InGa3Te3S [P3m1] by r2SCAN+D3(BJ) → lattice parameter a 4.027 Å, cell parameter along the c axis 16.79 Å, mass density 5.205 g/cm³, average nearest-neighbor distance 2.567 Å, min. In–1NN distance 2.560 Å, longest In bond length in the first coordination shell 2.615 Å
cubic CaAuAgIn [F-43m] by r²SCAN → lattice parameter a 6.981 Å, mass density 8.975 g/cm³, average nearest-neighbor distance 3.023 Å
CoNi2 [I4/mmm] by r²SCAN → lattice parameter a 2.446 Å, cell parameter along the c axis 10.58 Å, mass density 9.250 g/cm³, average nearest-neighbor distance 2.446 Å, min. Ni–1NN distance 2.446 Å, longest Ni bond length in the first coordination shell 2.479 Å
orthorhombic TiTaW4 [Cmmm] by r²SCAN → lattice parameter a 4.486 Å, unit-cell parameter b 9.649 Å, cell parameter along the c axis 4.492 Å, mass density 16.46 g/cm³, average nearest-neighbor distance 2.727 Å
RaAlInTe4 [I222], +2.4% uniaxial strain along [100] by HSE → lattice parameter a 7.124 Å, unit-cell parameter b 8.707 Å, cell parameter along the c axis 8.822 Å, mass density 5.330 g/cm³, average nearest-neighbor distance 2.822 Å, min. Ra–1NN distance 3.707 Å
orthorhombic SrZnO2 [Pnma], at 8 GPa by HSE → lattice parameter a 5.673 Å, unit-cell parameter b 3.277 Å, cell parameter along the c axis 11.02 Å, mass density 6.001 g/cm³, average nearest-neighbor distance 2.078 Å, min. Zn–1NN distance 1.927 Å [measured: SrZnO2 (Pnma): a = 5.84, b = 3.35, c = 11.37 Å (diffraction, on the paper's own axes)]
L10 MnAl by r²SCAN → lattice parameter a 2.715 Å, cell parameter along the c axis 3.653 Å, mass density 5.054 g/cm³, average nearest-neighbor distance 2.649 Å, min. Mn–1NN distance 2.649 Å, longest Mn bond length in the first coordination shell 2.715 Å [measured: a = 2.77, c = 3.54 Å (τ, tetragonally distorted CsCl type); MnAl (τ (L1_0), P4/mmm): density 5.2 g/cm³]
Hf2Nb2CN2 [Imm2] by r²SCAN → lattice parameter a 4.445 Å, unit-cell parameter b 4.523 Å, cell parameter along the c axis 8.952 Å, mass density 10.76 g/cm³, average nearest-neighbor distance 2.188 Å
TiN, -1.2% biaxial strain in the (111) plane by r²SCAN → lattice parameter a 4.210 Å, mass density 5.509 g/cm³, average nearest-neighbor distance 2.105 Å, min. Ti–1NN distance 2.105 Å, longest Ti bond length in the first coordination shell 2.105 Å, relative change in the (111) interplanar spacing 0.796 % [measured: unstrained TiN (Fm-3m): a = 4.241 Å (powder, diffraction database), density 5.43 g/cm³ (theoretical density)]
tetragonal IrCu7 [P4/mmm] by r²SCAN → lattice parameter a 3.632 Å, cell parameter along the c axis 7.192 Å, mass density 11.15 g/cm³, average nearest-neighbor distance 2.532 Å
monoclinic SnPb4SeTe4 [C2/m], +2% uniaxial strain along [001] by HSE → lattice parameter a 15.04 Å, unit-cell parameter b 4.506 Å, cell parameter along the c axis 11.33 Å, mass density 7.684 g/cm³, average nearest-neighbor distance 3.155 Å, min. Sn–1NN distance 3.180 Å
cubic NbIr3 [Pm-3m], at 2 GPa by r²SCAN → lattice parameter a 3.892 Å, mass density 18.86 g/cm³, average nearest-neighbor distance 2.752 Å, average distance from the Nb site to its 12 nearest neighbors 2.752 Å [measured: NbIr3 (L12, Pm-3m) at ambient pressure: density 18.8 g/cm³; NbIr3 (Pm-3m) at ambient pressure: a = 3.893 Å (diffraction)]
rhombohedral CdRhF6 [R-3] by r²SCAN → lattice parameter a 5.125 Å, cell parameter along the c axis 14.45 Å, mass density 4.993 g/cm³, average nearest-neighbor distance 1.956 Å
orthorhombic CdHg2ZnTe4 [Pmm2] by r²SCAN → lattice parameter a 4.560 Å, unit-cell parameter b 9.142 Å, cell parameter along the c axis 6.440 Å, mass density 6.739 g/cm³, average nearest-neighbor distance 2.744 Å
tetragonal La4Ag3Zn [P4/mmm] by r²SCAN → lattice parameter a 3.810 Å, cell parameter along the c axis 15.11 Å, mass density 7.150 g/cm³, average nearest-neighbor distance 3.276 Å, min. La–1NN distance 3.242 Å, longest La bond length in the first coordination shell 3.838 Å
trigonal HgB2C8N8 [P-3m1], -1.5% biaxial strain in the (0001) plane by HSE06+D3 → lattice parameter a 7.714 Å, cell parameter along the c axis 6.032 Å, mass density 2.299 g/cm³, average nearest-neighbor distance 1.258 Å, min. N–1NN distance 1.148 Å, longest N bond length in the first coordination shell 1.153 Å [measured: unstrained HgB2C8N8 (P-3m1): a = 7.817, c = 6.017 Å]
cubic TiPtCu4 [F-43m] by r²SCAN → lattice parameter a 6.721 Å, mass density 10.88 g/cm³, average nearest-neighbor distance 2.511 Å, min. Pt–1NN distance 2.786 Å, longest Pt bond length in the first coordination shell 2.910 Å
PbSnSSe [R3m] by r²SCAN → lattice parameter a 4.236 Å, cell parameter along the c axis 41.90 Å, mass density 6.686 g/cm³, average nearest-neighbor distance 2.923 Å, min. Pb–1NN distance 2.909 Å, longest Pb bond length in the first coordination shell 3.096 Å
tetragonal WPd3 [I4/mmm], at 2.5 GPa by r²SCAN → lattice parameter a 3.836 Å, cell parameter along the c axis 7.951 Å, mass density 14.28 g/cm³, average nearest-neighbor distance 2.712 Å, min. W–1NN distance 2.712 Å, longest W bond length in the first coordination shell 2.762 Å
tetragonal ZnInGaSe4 [I-4] by r²SCAN → lattice parameter a 5.643 Å, cell parameter along the c axis 11.31 Å, mass density 5.216 g/cm³, average nearest-neighbor distance 2.457 Å
tetragonal Mg3Cu2In [P4/mmm], -1.5% biaxial strain in the (001) plane by r²SCAN (remark: doubtful: the k-mesh, or the interpolation on it, may be too coarse) → lattice parameter a 3.052 Å, cell parameter along the c axis 11.18 Å, longest In bond length in the first coordination shell 3.212 Å, relative change in the (001) interplanar spacing 0.990 %
cubic ScTaAl4 [F-43m] by r²SCAN → lattice parameter a 7.350 Å, mass density 5.583 g/cm³, average nearest-neighbor distance 2.743 Å
ScRh2CuB [P4/mmm] by r²SCAN → lattice parameter a 4.111 Å, cell parameter along the c axis 3.969 Å, mass density 8.050 g/cm³, average nearest-neighbor distance 2.187 Å, average bond length from Cu to its 2 closest atoms 1.984 Å
4H-SnS2, at 1.5 GPa by r2SCAN+D3(BJ) → lattice parameter a 3.639 Å, cell parameter along the c axis 11.50 Å, mass density 4.605 g/cm³, average nearest-neighbor distance 2.559 Å, min. Sn–1NN distance 2.558 Å, longest Sn bond length in the first coordination shell 2.560 Å [measured: SnS2 (berndtite, P-3m1) at ambient pressure: density 4.5 g/cm³ (synthetic); SnS2 (berndtite-4H, P63mc) at ambient pressure: a = 3.65, c = 11.8 Å]